First-principles data

Sr2CaNAs in Imma
functional: r²SCAN-L
calculated width of the largest electronic gap close to E$_{F}$: 0.576 eV
calculated ε(lowest unoccupied) − ε(highest occupied): 0.576 eV

chalcopyrite CdSnAs2 in I-42d
functional: DFT-HSE06
calculated width of the largest electronic gap close to E$_{F}$: 0.208 eV
calculated ε(lowest unoccupied) − ε(highest occupied): 0.208 eV
experiment: band gap = 0.26 eV (chalcopyrite, 0 K)

monoclinic NbYO$_{4}$ in P2/c
functional: DFT-r2SCAN
calculated width of the largest electronic gap close to E$_{F}$: 3.881 eV
calculated ε(lowest unoccupied) − ε(highest occupied): 3.881 eV
experiment: NbYO4 (C2/c): band gap = 4.1 eV (powder, absorption edge and luminescence excitation)

UI2O8 in P21/c
functional: DD-r²SCANH
calculated width of the largest electronic gap close to E$_{F}$: 4.677 eV
calculated ε(lowest unoccupied) − ε(highest occupied): 4.677 eV

triclinic La$_{2}$Si$_{2}$O$_{7}$ in P1, S-for-O substitution (site 1 of 14), 1 in 28
functional: DFT-HSE06
calculated width of the largest electronic gap close to E$_{F}$: 5.359 eV
calculated ε(lowest unoccupied) − ε(highest occupied): 5.359 eV

orthorhombic TaO$_{2}$F in Imma, neutral Ta vacancy defect, 32-atom cell
functional: DD-RSH-CAM
calculated width of the largest electronic gap close to E$_{F}$: 2.604 eV
calculated ε(lowest unoccupied) − ε(highest occupied): 0.629 eV
M$_{tot}$ per cell: 3 Bohr magnetons
highest spin magnetic moment among all atomic sites: 0.684 Bohr magnetons
experiment: undoped TaO2F (Pm-3m): optical gap = 4.1 eV (powder, diffuse reflectance)

trigonal RbGeSbBr$_{6}$ in P312, neutral interstitial Rb, 27-atom cell
functional: DFT-HSE06
remark: doubtful: the cell's symmetry or starting geometry may have kept it from a lower structure
calculated width of the largest electronic gap close to E$_{F}$: 1.827 eV
calculated ε(lowest unoccupied) − ε(highest occupied): 1.200 eV
highest spin magnetic moment among all atomic sites: 0.468 Bohr magnetons

trigonal Sn$_{2}$ZrHf$_{2}$Se$_{10}$ in P$\bar{3}$m1, S-for-Se substitution (site 5 of 5), 1 in 30
functional: r²SCAN+D3(BJ)
calculated width of the largest electronic gap close to E$_{F}$: 0.723 eV
calculated ε(lowest unoccupied) − ε(highest occupied): 0.723 eV

BaLa2S4 in I-42d
functional: DFT-HSE06
calculated width of the largest electronic gap close to E$_{F}$: 3.055 eV
calculated ε(lowest unoccupied) − ε(highest occupied): 3.055 eV

Ruddlesden–Popper Ti$_{2}$Sr$_{3}$O$_{7}$, Mo-for-Sr substitution (12-fold site), 8.33% Mo
functional: DFT-HSE06
calculated width of the largest electronic gap close to E$_{F}$: 2.108 eV
calculated ε(lowest unoccupied) − ε(highest occupied): 1.122 eV
M$_{tot}$ per cell: 4 Bohr magnetons
experiment: undoped Ti2Sr3O7 (layered perovskite, I4/mmm): band gap = 3.2 eV

monoclinic ordered Mg$_{0.25}$Zn$_{0.75}$S$_{0.25}$Te$_{0.75}$ in Pm, I-for-Te substitution (next to 2 Mg and 2 Zn), 1 in 12
functional: DFT-HSE06
remark: doubtful: the k-mesh, or the interpolation on it, may be too coarse
calculated width of the largest electronic gap close to E$_{F}$: 1.296 eV

tetragonal CdCaK$_{2}$Sb$_{2}$ in P$\bar{4}$m2, Sn-for-Sb substitution, 1 in 8
functional: DFT-HSE06
remark: doubtful: a hybrid seldom loses a moment, so this one has probably kept a false state from its start
calculated width of the largest electronic gap close to E$_{F}$: 0.774 eV
calculated ε(lowest unoccupied) − ε(highest occupied): 0.000 eV
M$_{tot}$ per cell: 0.000 Bohr magnetons
highest spin magnetic moment among all atomic sites: 0.000 Bohr magnetons

monoclinic Zn$_{2}$Cd$_{4}$STe$_{5}$ in Cm, Se-for-Te substitution (site 1 of 5), 1 in 15
functional: DFT-HSE06
calculated width of the largest electronic gap close to E$_{F}$: 1.519 eV
calculated ε(lowest unoccupied) − ε(highest occupied): 1.519 eV

orthorhombic MgCa$_{2}$PAs in Cmc2$_{1}$, neutral As vacancy defect, 30-atom cell
functional: DFT (LDA)
remark: doubtful: a missing or small moment may come from starting with too little spin, or none
calculated width of the largest electronic gap close to E$_{F}$: 0.842 eV
calculated ε(lowest unoccupied) − ε(highest occupied): 0.000 eV

monoclinic Mo$_{2}$ZnO$_{7}$ in P2$_{1}$, W-for-Mo substitution (site 1 of 2), 25% W
functional: DFT-PBEsol
calculated width of the largest electronic gap close to E$_{F}$: 3.653 eV
calculated ε(lowest unoccupied) − ε(highest occupied): 3.653 eV

tetragonal WCuBa$_{2}$O$_{6}$ in I4/mmm, neutral O vacancy defect (5-fold site), 30-atom cell
functional: PBE0
remark: doubtful
calculated width of the largest electronic gap close to E$_{F}$: 0.353 eV
calculated ε(lowest unoccupied) − ε(highest occupied): 0.000 eV

monoclinic Ga$_{4}$CaO$_{7}$ in C2/c
functional: MS-B86bl
calculated width of the largest electronic gap close to E$_{F}$: 3.157 eV
calculated ε(lowest unoccupied) − ε(highest occupied): 3.157 eV

SrYF5 in C2/c, Cd substituting for Y, 1 in 4
functional: DFT-r2SCAN
calculated width of the largest electronic gap close to E$_{F}$: 6.078 eV
calculated ε(lowest unoccupied) − ε(highest occupied): 0.788 eV

Ag3PSe4 in Pmn21, Ir substituting for P, 1 in 4
functional: DFT-HSE06
calculated width of the largest electronic gap close to E$_{F}$: 0.960 eV
calculated ε(lowest unoccupied) − ε(highest occupied): 0.960 eV

monoclinic LuLi$_{3}$Br$_{6}$ in C2
functional: DFT-HSE06
calculated width of the largest electronic gap close to E$_{F}$: 5.805 eV
calculated ε(lowest unoccupied) − ε(highest occupied): 5.805 eV

tetragonal V$_{2}$InYO$_{8}$ in I$\bar{4}$m2, Ti-for-vanadium substitution (site 2 of 2), 1 in 8
functional: DD-r²SCANH
calculated width of the largest electronic gap close to E$_{F}$: 3.666 eV
calculated ε(lowest unoccupied) − ε(highest occupied): 1.485 eV
M$_{tot}$ per cell: 1 Bohr magnetons
highest spin magnetic moment among all atomic sites: 0.252 Bohr magnetons

rhombohedral VTiSc$_{2}$O$_{6}$ in R3, neutral Sc vacancy defect (site 2 of 2), 40-atom cell
functional: revM06
remark: not the ground state; doubtful
calculated width of the largest electronic gap close to E$_{F}$: 3.094 eV

rhombohedral ordered Ga$_{0.5}$Al$_{0.5}$P$_{0.875}$As$_{0.125}$ in R3m, Zn-for-Al substitution (site 4 of 4), 1 in 12
functional: BEEF-vdW
calculated width of the largest electronic gap close to E$_{F}$: 1.446 eV
calculated ε(lowest unoccupied) − ε(highest occupied): 0.000 eV

Ga2Al2PAs3 in Cm
functional: DFT-HSE06
calculated width of the largest electronic gap close to E$_{F}$: 1.996 eV
calculated ε(lowest unoccupied) − ε(highest occupied): 1.996 eV